1. NiRhAs in P4/nmm, at the r2SCAN equilibrium geometry: r2SCAN+SOC + Boltzmann transport with a constant mean free path (remark: not checked against measurements) transverse Lorentz-force magnetoresistance Δρ/ρ (mean over three axes, B × MFP = 100 T nm) 1.1 %, transverse Lorentz-force magnetoresistance Δρ/ρ (mean over three axes, B × MFP = 1000 T nm) 42 %, longitudinal orbital magnetoresistance Δρ/ρ at Bℓ = 100 T nm, averaged over three axes 1.0 %, longitudinal orbital magnetoresistance Δρ/ρ at Bℓ = 1000 T nm, averaged over three axes 28 %
2. reaction Ru(PhEt)(chd)* → Ru(chd)* + PhEt* on Ru(10-11), PhEt: ethylbenzene, chd: 1,3-cyclohexadiene: RPBE//rev-vdW-DF2 (remark: this method puts whole depositions too far uphill) energy change of the surface reaction, each species adsorbed on its own -2.04 eV
3. freestanding (210)-oriented antipolar Pbca ZrO$_2$ thin film with a thickness of 7 cation layers, indices in the a, b, c = 10.1, 5.3, 5.1 Å setting, adsorbate-free: r2SCAN+rVV10 (remark: not checked against measurements; the k-mesh can miss a band edge) ionization energy of the surface with the higher vacuum level 5.58 eV, ionization energy of the surface with the lower vacuum level 5.45 eV, electron affinity E$_{ea}$ of the termination with the higher vacuum energy 2.01 eV, E$_{vac}$ − E$_{CBM}$ on the side where the vacuum level is lower 1.88 eV, calculated band gap (counting any surface states) 3.57 eV
4. the reaction EtCpH* → (EtCp)* + H* on Si-terminated CoSi2(111), EtCpH: 1-ethylcyclopentadiene: rev-vdW-DF2 carbon-hydrogen distance in the activated complex (bond being broken) 1.39 angstrom, ν‡ (magnitude of the imaginary frequency, fixed slab) 824 cm⁻¹, net adsorbate charge at the transition state from Bader analysis -0.31 e, ZPE difference between transition state and initial state -0.19 eV
5. single gas-phase pair of neutral Rh and Pb atoms, different orbitals for different spins, lowest state found: scalar-relativistic PBE0 (remark: unlike r2SCAN's) number of excess majority-spin electrons at a distance of 0.5 Å 3
6. Gd-substituted Al$_{0.67}$Sc$_{0.33}$N in the rocksalt structure (Gd cation-site fraction 2.08%), zero pressure, one Al$_{31}$Sc$_{16}$GdN$_{48}$ SQS: PBEsol (remark: the same calculation in r2SCAN+rVV10 missed its lab check) energy above the wurtzite phase 49.8 meV per formula unit
7. Au in Fm-3m, Re on Au's site: RPBE (remark: the same calculation in PBEsol missed its lab check) triply degenerate eigenvalue of the elastic dipole tensor (> 0 for dilatation of the crystal) -2.1 eV
8. BaAg$_2$As$_2$ in I4/mmm: r2SCAN unit-cell parameter a 4.578 angstrom, c-axis lattice parameter 11.235 angstrom [observed: a = 4.603, c = 10.867 Å (single crystal, 295 K, single-crystal and powder X-ray diffraction)]